## ScGaO3 (P63/mmc)
r2SCAN meta-GGA results
bandgap pressure coefficient α_P: 35.4 meV/GPa
calculated band-gap deformation potential dE_g/d ln V: -7.21 eV
calculated change in the smallest direct energy gap per unit volumetric strain: -7.78 eV
bulk modulus: 203 GPa

## Sr3GaRhO6 (R-3c, no. 167)
r2SCAN meta-GGA results
bandgap pressure coefficient α_P: 43.9 meV/GPa
calculated band-gap deformation potential dE_g/d ln V: -5.54 eV
calculated change in the smallest direct energy gap per unit volumetric strain: -5.27 eV
bulk modulus: 126 GPa

## ZrS2 (R-3m, no. 166)
r2SCAN+rVV10 results
bandgap pressure coefficient α_P: -181 meV/GPa
calculated band-gap deformation potential dE_g/d ln V: 4.94 eV
calculated change in the smallest direct energy gap per unit volumetric strain: 3.75 eV
bulk modulus: 27.3 GPa
experiment: ZrS2 (P-3m1): bulk modulus 32.7 GPa (powder, synchrotron XRD without pressure medium)

## MnTiO4 (I-4m2, no. 119)
r2SCAN+U results
bandgap pressure coefficient α_P: 9.9 meV/GPa
calculated band-gap deformation potential dE_g/d ln V: -1.86 eV
calculated change in the smallest direct energy gap per unit volumetric strain: -5.49 eV
logarithmic derivative of the magnetic moment with respect to volume: 0.62
bulk modulus: 188 GPa

## Au2(Se2O5)(SeO3)2 (C2/c)
r2SCAN meta-GGA results
bandgap pressure coefficient α_P: 52.8 meV/GPa
calculated band-gap deformation potential dE_g/d ln V: -1.20 eV
bulk modulus: 22.6 GPa

## K2CuCl3 (Pnma)
r2SCAN+rVV10 results
bandgap pressure coefficient α_P: 140 meV/GPa
calculated band-gap deformation potential dE_g/d ln V: -3.55 eV
bulk modulus: 25.3 GPa

## ScPS4 (P21/c, no. 14)
r2SCAN+rVV10 results
bandgap pressure coefficient α_P: -14.9 meV/GPa
calculated band-gap deformation potential dE_g/d ln V: 0.34 eV
calculated change in the smallest direct energy gap per unit volumetric strain: 0.34 eV
bulk modulus: 22.9 GPa

## C17H17NO4Zn (C2)
r2SCAN+rVV10 results
bandgap pressure coefficient α_P: -153 meV/GPa
calculated band-gap deformation potential dE_g/d ln V: 1.78 eV
calculated change in the smallest direct energy gap per unit volumetric strain: 1.77 eV
bulk modulus: 11.7 GPa

## 9R-BaMnO3 (R-3m, no. 166)
r2SCAN+U results
bandgap pressure coefficient α_P: 31.0 meV/GPa
calculated band-gap deformation potential dE_g/d ln V: -3.64 eV
calculated change in the smallest direct energy gap per unit volumetric strain: -2.57 eV
logarithmic derivative of the magnetic moment with respect to volume: 0.42
bulk modulus: 117 GPa

## KErO2 (R-3m)
r2SCAN meta-GGA results
remark: 4f levels left out
bandgap pressure coefficient α_P: 0.9 meV/GPa
calculated band-gap deformation potential dE_g/d ln V: -0.08 eV
bulk modulus: 92.9 GPa

## PbFCl-type LaSeF (P4/nmm)
r2SCAN meta-GGA results
bandgap pressure coefficient α_P: -21.8 meV/GPa
calculated band-gap deformation potential dE_g/d ln V: 1.91 eV
calculated change in the smallest direct energy gap per unit volumetric strain: 1.91 eV
bulk modulus: 87.7 GPa

## BaCuIrO6 (C2, no. 5)
r2SCAN meta-GGA results
bandgap pressure coefficient α_P: -8.7 meV/GPa
calculated band-gap deformation potential dE_g/d ln V: 0.68 eV
calculated change in the smallest direct energy gap per unit volumetric strain: 0.26 eV
logarithmic derivative of the magnetic moment with respect to volume: 0.07
bulk modulus: 78.1 GPa

## Cu2Ti3Sb(PO4)6 (R3, no. 146)
r2SCAN+U results
bandgap pressure coefficient α_P: -7.0 meV/GPa
calculated band-gap deformation potential dE_g/d ln V: 0.82 eV
calculated change in the smallest direct energy gap per unit volumetric strain: 0.25 eV
bulk modulus: 117 GPa

## BaYZn3GaO7 (P63mc)
r2SCAN meta-GGA results
bandgap pressure coefficient α_P: 24.7 meV/GPa
calculated band-gap deformation potential dE_g/d ln V: -3.18 eV
calculated change in the smallest direct energy gap per unit volumetric strain: -3.18 eV
bulk modulus: 129 GPa

## CuScOS (R-3m)
r2SCAN meta-GGA results
bandgap pressure coefficient α_P: 18.0 meV/GPa
calculated band-gap deformation potential dE_g/d ln V: -2.41 eV
calculated change in the smallest direct energy gap per unit volumetric strain: -2.20 eV
bulk modulus: 133 GPa

## Zn4V2O9 (P-3c1)
r2SCAN meta-GGA results
bandgap pressure coefficient α_P: -1.5 meV/GPa
calculated band-gap deformation potential dE_g/d ln V: 0.26 eV
calculated change in the smallest direct energy gap per unit volumetric strain: 0.26 eV
bulk modulus: 173 GPa

## Ca2BeSi2O7 (P-421m)
r2SCAN meta-GGA results
bandgap pressure coefficient α_P: 36.3 meV/GPa
calculated band-gap deformation potential dE_g/d ln V: -4.28 eV
calculated change in the smallest direct energy gap per unit volumetric strain: -4.64 eV
bulk modulus: 118 GPa

## Na5Sm4Si4O16F (I-4)
r2SCAN meta-GGA results
remark: 4f levels left out
bandgap pressure coefficient α_P: 60.9 meV/GPa
calculated band-gap deformation potential dE_g/d ln V: -6.66 eV
calculated change in the smallest direct energy gap per unit volumetric strain: -6.76 eV
bulk modulus: 109 GPa

## BaCa(CO3)2 (P21/m, no. 11)
r2SCAN meta-GGA results
bandgap pressure coefficient α_P: -4.2 meV/GPa
calculated band-gap deformation potential dE_g/d ln V: 0.26 eV
calculated change in the smallest direct energy gap per unit volumetric strain: 0.43 eV
bulk modulus: 60.5 GPa
experiment: bulk modulus 57 GPa (barytocalcite, monoclinic, single crystal, 300 K, high-pressure single-crystal and powder XRD)

## Sr2WO5 (Cmcm, no. 63)
r2SCAN meta-GGA results
bandgap pressure coefficient α_P: 19.2 meV/GPa
calculated band-gap deformation potential dE_g/d ln V: -2.03 eV
calculated change in the smallest direct energy gap per unit volumetric strain: -1.04 eV
bulk modulus: 106 GPa

## Ba2CaCrN4 (Pmmn, no. 59)
r2SCAN meta-GGA results
bandgap pressure coefficient α_P: 7.1 meV/GPa
calculated band-gap deformation potential dE_g/d ln V: -0.55 eV
calculated change in the smallest direct energy gap per unit volumetric strain: -0.70 eV
bulk modulus: 77.8 GPa

## Y2MoTe3O12 (Pnma, no. 62)
r2SCAN+rVV10 results
bandgap pressure coefficient α_P: -61.1 meV/GPa
calculated band-gap deformation potential dE_g/d ln V: 3.60 eV
calculated change in the smallest direct energy gap per unit volumetric strain: 3.60 eV
bulk modulus: 59.0 GPa

## LaAlSe2 (Pm, no. 6)
r2SCAN meta-GGA results
bandgap pressure coefficient α_P: -20.9 meV/GPa
calculated band-gap deformation potential dE_g/d ln V: 1.27 eV
calculated change in the smallest direct energy gap per unit volumetric strain: 0.05 eV
bulk modulus: 60.9 GPa

## TiFe3Si2 (P-3m1, no. 164)
r2SCAN meta-GGA results
bandgap pressure coefficient α_P: 4.7 meV/GPa
calculated band-gap deformation potential dE_g/d ln V: -1.21 eV
calculated change in the smallest direct energy gap per unit volumetric strain: -1.27 eV
bulk modulus: 258 GPa